Simulation summary

Compound, Symmetry, System, Functional, Remark, Result, expt.
ordered Ge0.375Si0.625, R3m, -, GFN1-xTB (tight binding), -, average volume per atom 23 Å³/atom, -
Mo2TiS5Se, Cm, on the lattice of Hf2TiS5Se, rVV10, -, DOS near E_F (about ±0.2 eV) 0.445 states/eV per atom, -
ordered ZnSiAs1.5P0.5, C2, -, DFT (r2SCAN), -, static dielectric constant ε_0 12, -
ordered CaZn1.5Cd0.5Se2Te, P1, -, DD-RSH-CAM+SOC, -, calculated energy band gap 2.3 eV, -
ordered In0.5Ga2.5BN4, R3m, -, DFT-PBEsol, -, electron effective mass m* 0.26 m0, -
In2AlGaN3As, Cm, -, PET-OMat-S (machine-learned potential), -, average volume per atom 16 Å³/atom, -
Sn5C, I-4m2, -, OFR2, -, average volume per atom 28 Å³/atom, -
SnMn2S4, Cmmm, strained +0.75% in shear between [010] and [100], DFT (r2SCAN), -, calculated energy band gap 0.6 eV, -
HfNbC, Pmn21, -, DFT (r2SCAN), -, "DOS near E_F (about ±0.2 eV) 0.357 states/eV per atom; Drude ħω_p (rms average over x, y and z) 3.684 eV; orientation-averaged ρλ product 17.26 10⁻¹⁶ Ω m²", -
PtHfO4, I41md, -, SevenNet-l3i5+D3(BJ) (machine-learned potential), without LO-TO splitting, maximum zone-center phonon frequency (no LO-TO splitting) 768 cm⁻¹, -
theta-Al2O3, C2/m, -1.5% uniaxial strain along [010], MS-B86bl, -, average volume per atom 10 Å³/atom, unstrained Al2O3 (C2/m): volume 9.37 Å³/atom (diffraction)
ordered In0.5Ga0.5As, P4/nmm, -, DFT (LDA), doubtful: it includes the strain energy of another functional's geometry, formation energy 0.0 eV/atom, -
Rh6BaSi4, P-6m2, -, PET-MAD-S 1.6 (machine-learned potential), -, average volume per atom 15 Å³/atom, -
LiBSnO4, I-4, -, optPBE-vdW, -, formation energy -2.1 eV/atom, -
Al3CoRu2, P-3m1, -, DFT-PBEsol, -, average volume per atom 13 Å³/atom, -
KCdClBr2, P21/m, on the lattice of RbCdClBr2, DFT-PBEsol, without LO-TO splitting, maximum zone-center phonon frequency (no LO-TO splitting) 234 cm⁻¹, -